DFT results

PBEsol predicts that Mo2Ir3Co3 [Pm] (+1.5% uniaxial strain along [100], other dimensions held) has an average DOS within approximately ±0.2 eV of the Fermi level of 0.823 states/eV per atom, a spin polarisation in the vicinity of the Fermi level of 7.22 %, a maximum local spin moment of 0.631 μB, a strain energy of 4.521 meV atom⁻¹ and an axial stress under uniaxial loading (tensile positive) of 7.646 GPa.
Experimentally, unstrained MnN (theta-MnN, tetragonally distorted NaCl type, I4/mmm) has an ordered moment of 3.3 μB (for Mn, 300 K, neutron powder diffraction). PBEsol predicts that manganese mononitride [I4/mmm, No. 139] (-2% biaxial strain parallel to (100)) has an average DOS within approximately ±0.4 eV of the Fermi level of 0.592 states/eV per atom, a maximum local spin moment of 2.630 μB, a strain energy of 10.57 meV atom⁻¹ and a direction-averaged in-plane stress σip (positive for tension) of -10.11 GPa.
PBEsol gives VCr7 [P4/mmm] a lowest Γ-point phonon frequency excluding acoustic modes (imaginary reported as negative) of 192.6 cm^-1.
HSE06 gives Ga5SeS4 [Immm] a calculated Eg of 0.00 eV.
optPBE-vdW gives CdLa2MnO6 [R-3] a maximum local spin moment of 2.719 μB.
HSE06 predicts that Li9NSe3 [Pm-3m] has an E_f of -1.09 eV/atom.
r2SCAN gives Ba3Sr5Mg [Imm2] (+0.75% biaxial strain in the (010) plane) a longest Mg bond length in the first coordination shell of 3.964 Å and an out-of-plane strain ε⊥ for the (010) orientation of -0.717 %.
r2SCAN+rVV10 gives C10H10Br2N2Pd [C2/m, No. 12] (-3% biaxial strain parallel to (100)) a volume of 11.6 Å3/atom.
PBEsol predicts that Cd4Mg3ZnS2Te6 [Cm] has a direction-averaged hole mass mh (harmonic mean) of 0.302 m_0.
HSE06 gives Si3H12AlN [R3m, No. 160] an effective mass of electrons of 1.14 m_0.
PET-MAD-S 1.6 (machine-learned potential) predicts that ZnRh2Ba2 [C2/c, No. 15] has a lowest Γ-point phonon frequency excluding acoustic modes (imaginary reported as negative) of 48.56 cm^-1.
PBEsol+U predicts that RuTiZrPb3O9 [Amm2, No. 38] has a total magnetic moment per atom of 0.13 μ_B/atom.
PBEsol+DMFT predicts that AgRuCa2O6 [R3, No. 146] has a maximum PM-phase persistent d-shell moment of 0.873 μB, a largest instantaneous d-shell magnetic moment of 1.872 μB and a quasiparticle mass enhancement of 1.742.
HSE06+D3 predicts that TiSnBr6 [C2/m, No. 12] has a calculated direct gap Eg,dir of 1.437 eV, a Hill shear modulus of 8.82 GPa, a VRH Young's modulus of 22.20 GPa and an isotropic Poisson ratio (VRH) of 0.258.
rVV10 predicts that nickel ditelluride [R-3m, No. 166] has an average DOS within approximately ±0.2 eV of the Fermi level of 0.673 states/eV per atom and a Fermi-surface average of vF of 4.390 10⁵ m/s.
PBEsol gives Ag2PdSe2 [Cmc21] (remark: without LO-TO splitting) a highest-frequency Γ mode without LO–TO splitting of 217 cm^-1.